Computed values

Q: What does PET-OMat-S (machine-learned potential) give for NbTaB₃ in #38 (1 + 1 superlattice)?
A: The atomic volume is 10.1 Å3/atom.

Task: estimate the PBEsol result for SrLu2H8 in P4/mmm.
Answer: atomic volume 13.2 Å3/atom

Q: What does B1WC give for zinc-blende scandium nitride?
A: The atomic volume is 14.2 Å3/atom.
As measured, ScN (Fm-3m) has a volume of 10.94 Å³/atom (diffraction).

Q: What does PBEsol give for SnZn₃Co₂MgSi in #156 (2 + 2 superlattice)?
A: The atomic volume is 14.7 Å3/atom.

Task: estimate the SevenNet-0 (machine-learned potential) result for Sn₄MnOs in #97.
Answer: atomic volume 20.4 Å3/atom

Task: estimate the MS-B86bl result for BiHfSb in #129 (1 + 1 superlattice).
Answer: atomic volume 25.6 Å3/atom

Task: estimate the PBEsol result for HfTiO in P2/m (1 + 1 superlattice).
Answer: atomic volume 13.5 Å3/atom

Q: What does HSE06 give for monoclinic fergusonite lutetium niobate?
A: The atomic volume is 11.9 Å3/atom.

Q: What does r2SCAN give for Pt₂TaMg in #123?
A: The atomic volume is 15.8 Å3/atom.

Task: estimate the PBEsol result for Ag₄Au₂PtNi in #6 (1 + 1 superlattice).
Answer: atomic volume 15.7 Å3/atom

Q: What does r2SCAN+rVV10 give for CrVN in #157 (1 + 1 superlattice)?
A: The atomic volume is 9.8 Å3/atom.

Q: What does r2SCAN give for W₄BC in #13 (1 + 1 superlattice)?
A: The atomic volume is 12.8 Å3/atom.